Within r²SCAN+rVV10, Ba6RhP2 (space group C2/m) is found to have a magnetic moment of 0.00 μ_B/atom.
hexagonal zirconium(III) chloride (space group P63/mcm) was studied in revPBE (remark: it relaxed far from the starting structure), where its magnetic moment equals 0.00 μ_B/atom.
C30H15IN9 (space group P1) was studied in r²SCAN+rVV10, where its magnetic moment equals 0.00 μ_B/atom.
monoclinic MnVSe3 (space group P21/m) was studied in r²SCAN, where its magnetic moment equals 1.20 μ_B/atom.
Within r²SCAN, TlAgRhF6 (space group P312) is found to have a magnetic moment of 0.11 μ_B/atom.
In the lab, Er (P63/mmc) shows a saturation moment per atom of 9.1 μB (low-temperature saturation magnetization). Within r²SCAN+D4, hcp elemental erbium (remark: 4f moments left out) is found to have a magnetic moment of 0.59 μ_B/atom.
Within r²SCAN+rVV10, monoclinic Hg2TcBr8 (space group C2/m) is found to have a magnetic moment of 0.00 μ_B/atom.
Within r²SCAN, orthorhombic Y6Cu2Ag (space group Immm) is found to have a magnetic moment of 0.01 μ_B/atom.
Within r²SCAN, tetragonal U2N2Te (space group I4/mmm) is found to have a magnetic moment of 0.80 μ_B/atom.
Within r²SCAN+U, AcCoPuO6 (space group C2) is found to have a magnetic moment of 0.00 μ_B/atom.
cubic NiPd7 (space group Fm-3m) was studied in r²SCAN, where its magnetic moment equals 0.43 μ_B/atom.
Within r²SCAN, monoclinic SrCaAl (space group C2/m) is found to have a magnetic moment of 0.00 μ_B/atom.
Within r²SCAN, orthorhombic La3Al2Ge3 (space group Cmcm) is found to have a magnetic moment of 0.00 μ_B/atom.
Within r²SCAN, rhombohedral MgZr2C (space group R3m) is found to have a magnetic moment of 0.00 μ_B/atom.
spinel zinc iron oxide was studied in r²SCANh (remark: in its own antiferromagnetic order), where its magnetic moment equals 0.00 μ_B/atom.
Within r²SCAN, triclinic AgPu(PO4)2 (space group P-1) is found to have a magnetic moment of 0.00 μ_B/atom.